Computed values

Crystal  Space group  System  Theory  Result  experiment
SrSnV2WO11  Pc  -  DFT (r2SCAN)  cell volume per atom 15 Å³/atom  -
Hf3ZrO8  P-1, #2  -  hybrid DFT (HSE06)  theoretical electronic band gap 5.7 eV  -
V2O5  P21/m  no spin  r2SCAN+U+rVV10  mass density 3.35 g/cm³  V2O5 (Pmmn): density 3.357 g/cm³
HgS  Pnma, #62  temperature: 300  r2SCAN+rVV10  phonon thermal conductivity κph in the direction where it is highest, from the Boltzmann equation with r2SCAN at 300 K 2.53 W/mK; Tr(κL)/3 of the isotopically pure material at 300 K (BTE, r2SCAN functional) 1.41 W/mK; four-phonon contribution to the total scattering rate of heat-carrying phonons at 300 K (BTE, r2SCAN) 30.4 %; phonon mean free path at 50% cumulative lattice thermal conductivity at 300 K (BTE, r2SCAN) 5.3 nm; phononic thermal conductivity κph parallel to the crystallographic a axis at 300 K from the BTE at the r2SCAN level 2.53 W/mK; BTE-calculated b-direction phonon thermal conductivity κph at 300 K in r2SCAN 0.74 W/mK  -
RuBe4Si  F-43m, #216  -  DFT (r2SCAN)  magnetization M 0.0 μ_B/atom  -
RhCdBi  F-43m, #216  -  r2SCAN+rVV10  bulk modulus K 101 GPa  -
ScNiAs  F-43m  -  DFT (r2SCAN)  cell volume per atom 16 Å³/atom  -
y-Y2Si2O7  -  -  DFT (r2SCAN)  cell volume per atom 13 Å³/atom  volume 12.79 Å³/atom (diffraction)
BaMn2VO4(AsO4)  R3, #146  -  r2SCAN+U  theoretical lowest direct bandgap 2.79 eV  -
Sr2Ga  Pnma, #62  -  DFT (r2SCAN)  theoretical electronic band gap 0.0 eV  -
C2H4B7N7  Pm, #6  -  DD-RSH-CAM  offset of the lowest direct gap above the band gap calculated with DD-RSH-CAM 0.26 eV  -
LiAl2VN4  Pmn21, #31  -  DFT (r2SCAN)  mass density 3.26 g/cm³; energy relative to the most stable decomposition products 34 meV per atom; cohesive energy (E_coh) 5.36 eV/atom  -